Q: What does GGA-PBEsol give for Al<sub>4</sub>BNSb<sub>4</sub> (R3m)?
A: The volume per atom is 22.6 Å3/atom.

Task: estimate the PET-OMat-S (machine-learned potential) result for Ba2Mg2SeS3 (Pmm2).
Answer: E<sub>f</sub> -1.72 eV/atom

Task: estimate the r²SCAN+D3(BJ) result for ordered ZnS<sub>0.6</sub>Se<sub>0.4</sub> (R3m) (remark: doubtful: it includes the strain energy of another functional's geometry).
Answer: E<sub>f</sub> -0.94 eV/atom

Task: estimate the GGA-PBEsol result for Ba2SnPbO6 (R3).
Answer: direction-averaged optical dielectric constant 4.559, isotropically averaged refractive index n(λ → ∞) 2.135 and Δn (n<sub>e</sub> − n<sub>o</sub>) -0.146

Task: estimate the GGA-PBEsol result for Hf2CrMn3 (R-3m).
Answer: net spin moment 0.31 Bohr magnetons per atom

Q: What does GGA-PBEsol give for rock-salt YS?
A: The cell length a is 5.458 Å, the mass density is 4.942 g/cm^3, the nearest-neighbor distance averaged over all atoms is 2.729 Å and the avg. distance from Y to its 6 NNs is 2.729 Å.
As measured, it has a = 5.466 Å and a density of 4.95 g/cm³ (cubic, theoretical density).

Task: estimate the r²SCAN+D3(BJ) result for SrCa<sub>2</sub>In<sub>2</sub>As<sub>4</sub> (strontium calcium indium arsenide) (C2/m).
Answer: E<sub>f</sub> -0.99 eV/atom

Task: estimate the rVV10 result for CuC<sub>2</sub>NH<sub>2</sub>Br (P-1) (+1.2% biaxial strain parallel to (010)).
Answer: volume per atom 13.7 Å3/atom
In experiments on unstrained CuC2NH2Br (P-1), the volume is 13.89 Å³/atom (120 K, diffraction).